Calculated properties

According to r2SCAN+D3(BJ), C8H18N2S4 [C2/m, no. 12] has a calculated E_gap of 1.96 eV.
At the PET-MAD-S 1.6 (machine-learned potential) level, In5AlP6 [Pm] shows an E_f of -0.42 eV/atom.
According to GGA-PBEsol, SeSn2Te3Zn2 [R-3m, no. 166] has an atomic volume of 25.4 Å³/atom.
According to HSE, Br2F4K2Zr [I4/mmm, no. 139] has a calculated E_gap of 5.96 eV.
According to SevenNet-0 (machine-learned potential), AlGe3Ni4Y2 [P-4m2, no. 115] (remark: without LO-TO splitting) has a highest-frequency Γ mode without LO–TO splitting of 305 cm-1.
In the lab, FeLaO3 (Pnma) shows a volume of 12.11 Å³/atom (diffraction). According to HSE12, FeLaO3 [Imma, no. 74] has an atomic volume of 12.0 Å³/atom.
According to PET-OMat-S (machine-learned potential), RuSi2Ta2 [P4/mbm, no. 127] has an atomic volume of 15.2 Å³/atom.
When Ca2O4Si (P21/c) at ambient pressure is measured, the bulk modulus is 103 GPa (powder). According to r²SCAN, Ca2O4Si [I4/mmm, no. 139] (at p = 16 GPa) has a B0 of 244 GPa.
Experiment gives unstrained ZrTiO4 (alloy, Pbcn) a band gap of 3.65 eV (diffuse reflectance at room temperature). At the HSE level, ZrTiO4 [P-421m] (-1% uniaxial strain along [001]) shows a calculated Eg (direct) of 4.030 eV and a hole conductivity effective mass (directional harmonic mean) of 2.381 m0.
According to PET-OMat-S (machine-learned potential), Y2ScInN [P4/mmm] has a lowest zone-center optical phonon frequency (negative if imaginary) of 109.6 cm-1.
According to r2SCAN+D3(BJ), C4H8N10S8 [P-1] has an E_f of 0.17 eV/atom.
According to r²SCAN, Hg4Mg3Se7 [R3m, no. 160] (R3m ordering, 29% unlike pairs) has an atomic volume of 28.1 Å³/atom.
According to r2SCAN+D3(BJ), Al5As5InP [P3m1, no. 156] has a me* of 0.42 m0.
According to HSE, Mg2N3Ta [C2/m, no. 12] has a calculated E_gap of 2.15 eV.
According to r2SCAN+D3(BJ), C18H10Cl2O2S2 [P-1] (at 4.5 GPa) (remark: doubtful) has a me* of 4.24 m0.
According to r2SCAN+D3(BJ), F6GaIn [R-3, no. 148] has an atomic volume of 12.5 Å³/atom.